- In2Si2O7 (space group Fd-3m): LDA computed E_gap 1.92 eV
- MgSSeZn (space group R3m): LDA cell volume per atom 22.1 Å^3/atom
- strontium titanium trioxide (SrTiO3) (space group Pnma), cell parameters taken from CaTiO3: HSE06 computed E_gap 3.56 eV; vs experiment: unstrained SrTiO3 (Pm-3m): band gap 3.2 eV (powder, photoelectrochemical photocurrent spectrum)
- Ge2SSe2Te (space group Cm), cell parameters taken from Si2STeSe2: rVV10 (remark: without LO-TO splitting) maximum zone-center phonon frequency (no LO-TO splitting) 372 1/cm
- F6NiSn (space group R-3), -3% strain along [0001], no Poisson relaxation: HSE06 largest local magnetic moment (spin contribution) 1.814 μB, energy difference ΔE with respect to the unstrained lattice 3.111 meV per atom, longitudinal stress in uniaxial tension (+) or compression (−) -2.373 GPa
- Al3Bi2GaP2 (space group R3m), biaxially strained by +1.5% in the (0001) plane: GGA-PBEsol (remark: without LO-TO splitting) maximum zone-center phonon frequency (no LO-TO splitting) 413 1/cm
- AlAs2B (space group P-4m2), -1.6% strain applied along the [001] axis: LDA cell volume per atom 17.5 Å^3/atom
- Ga3In2P3Se3 (space group Pmm2): r²SCAN mass per unit volume 4.767 g cm⁻³, ⟨dNN⟩ 2.419 Å, a-axis length 3.950 Å, lattice constant b 12.16 Å, unit-cell parameter c 5.574 Å, Se-site bond distance averaged over the first neighbor shell 2.552 Å